Computed values

When cubic GeTe(100) with a hexagonal Al₅C₃N(0001) overlayer is calculated with r2SCAN+rVV10, the work of separation is 0.566 J/m², the shortest interfacial contact distance is 2.17 angstrom and the interfacial dipole shift is -0.423 eV.

We ran r2SCAN+rVV10 on P-4m2 AlInAs2(100) [zincblende (110)] on P63/mmc K3Bi(0001) and found that its work of separation is 0.384 J/m², its shortest interfacial contact distance is 3.00 angstrom and its interfacial dipole shift is 1.87 eV.

We ran r2SCAN on Rb₂HfTe₃O₁₂ (R3̄m) and found that its mean atomic volume is 15 Å3/atom.

When α-CaF₂(110) with a cubic YMg(110) overlayer is calculated with r2SCAN+rVV10 (remark: this method failed a lab check: work of separation), the work of separation is 1.04 J/m².

We ran r2SCAN+rVV10 with HSE06 band edges on a cubic RuS₂(100)/orthorhombic perovskite NaMgF₃(101) heterostructure and found that its valence band offset E_v(RuS₂) − E_v(NaMgF₃) is 3.80 eV and its conduction band offset E_c(RuS₂) − E_c(NaMgF₃) is -4.06 eV.

We ran r2SCAN on chalcopyrite zinc germanium arsenide and found that its mean atomic volume is 23 Å3/atom. Experiment gives it a volume of 22.40 Å³/atom (diffraction).

We ran r2SCAN with HSE06 band edges on the TaC/In₂AsP(110) interface (remark: this method failed a lab check: a barrier's change between two contacts on one III–V crystal; this method failed a lab check: a barrier's change between two nitrides or other such compounds on Si or Ge) and found that its n-type SBH is -0.225 eV and its p-type SBH is 0.975 eV.

We ran r2SCAN+rVV10 on trigonal SiO₂(101̄1) with an orthorhombic TiGe₂(001) overlayer, lattice match 2 and found that its shortest interfacial contact distance is 1.83 angstrom.